Simulation summary

PET-OMATPES (a learned potential that was trained on r²SCAN), at its own relaxed structure and not DFT's gives A15 Nb3Al (space group Pm-3n) a volume of 18 Å³/atom.
In experiments on CaAl4O7 (C2/c), the volume is 12.32 Å³/atom (diffraction). HSEsol gives CaAl4O7 (space group C2/c) a volume of 12 Å³/atom.
When LaCuO2 (R-3m) is measured, the volume is 18.10 Å³/atom (diffraction). vdW-DF-cx predicts that delafossite LaCuO2 has a volume of 18 Å³/atom.
In experiments on Co3S4 (Fd-3m), the volume is 14.91 Å³/atom (diffraction). LAK predicts that Co3S4 (space group Fd-3m) has a volume of 16 Å³/atom.
In the lab, Bi2Ge3O9 (P63/m) shows a volume of 14.86 Å³/atom (diffraction). vdW-DF2 predicts that Bi2Ge3O9 (space group P63/m) has a volume of 16 Å³/atom.
Experiment gives RhSi (P21/c) a volume of 13.04 Å³/atom (diffraction). PBE0 predicts that rhodium silicide (space group P21/c, no. 14) has a volume of 13 Å³/atom.
Measurements on V5Si3 (I4/mcm) find a volume of 13.21 Å³/atom (diffraction). DFT (LDA) gives tetragonal pentavanadium trisilicide a volume of 12 Å³/atom.
vdW-DF2 predicts that monoclinic copper germanium sulfide has a volume of 21 Å³/atom.
In experiments on NdTe2 (P4/nmm), the volume is 29.30 Å³/atom (diffraction). DFT-HSE06 predicts that neodymium ditelluride (space group P4/nmm, no. 129) has a volume of 31 Å³/atom.
As measured, NaInSe2 (R-3m) has a volume of 23.79 Å³/atom (diffraction). vdW-DF2 predicts that NaInSe2 (space group R-3m, no. 166) has a volume of 27 Å³/atom.
When URu2Si2 (I4/mmm) is measured, the volume is 17.16 Å³/atom (diffraction). r²SCAN+rVV10 gives URu2Si2 (space group I4/mmm) a volume of 16 Å³/atom.
As measured, Pd3Pb (Pm-3m) has a volume of 16.16 Å³/atom (diffraction). DFT-PBEsol predicts that Pd3Pb (space group Pm-3m) has a volume of 16 Å³/atom.
As measured, YAg (Pm-3m) has a volume of 23.52 Å³/atom (diffraction). PET-MAD (a learned potential that was trained on r²SCAN), at its own relaxed structure and not DFT's gives YAg (space group Pm-3m) a volume of 24 Å³/atom.
In experiments on MgCu2 (Fd-3m), the volume is 14.42 Å³/atom (diffraction). revPBE predicts that MgCu2 (space group Fd-3m) has a volume of 15 Å³/atom.
Measurements on PbTaSe2 (P-6m2) find a volume of 23.96 Å³/atom (diffraction). r²SCANh predicts that PbTaSe2 (space group P-6m2, no. 187) has a volume of 24 Å³/atom.
Measurements on Mn3O4 (I41/amd) find a volume of 11.22 Å³/atom (diffraction). r²SCAN+rVV10 predicts that tetragonal spinel manganese(II,III) oxide has a volume of 11 Å³/atom.
revPBE+D3 gives 211 MAX phase chromium aluminum carbide a volume of 11 Å³/atom.
r²SCAN+rVV10 gives Re2C (space group P63/mmc, no. 194) a volume of 11 Å³/atom.
rVV10 predicts that cubic perovskite thallium manganese chloride (space group Pm-3m, no. 221) has a volume of 25 Å³/atom.
RPBE gives SnP2S6 (space group R3, no. 146) a volume of 31 Å³/atom.
When Ba3Gd2P4S16 (Pbcn) is measured, the volume is 24.87 Å³/atom (293 K, diffraction). PBE+D3 predicts that Ba3Gd2P4S16 (space group Pbcn, no. 60) has a volume of 24 Å³/atom.
Experimentally, Ga2O3 (C2/m) has a volume of 10.44 Å³/atom (273 K, diffraction). AM05 gives beta-gallium oxide (space group C2/m, no. 12) a volume of 11 Å³/atom.
Experimentally, AgPd(IO3)3 (P-1) has a volume of 15.61 Å³/atom (173 K, diffraction). MS2 gives AgPd(IO3)3 (space group P-1, no. 2) a volume of 16 Å³/atom.
Experimentally, BaZrO3 (Pm-3m) has a volume of 14.73 Å³/atom (diffraction). DFT-r2SCAN predicts that cubic perovskite barium zirconate has a volume of 15 Å³/atom.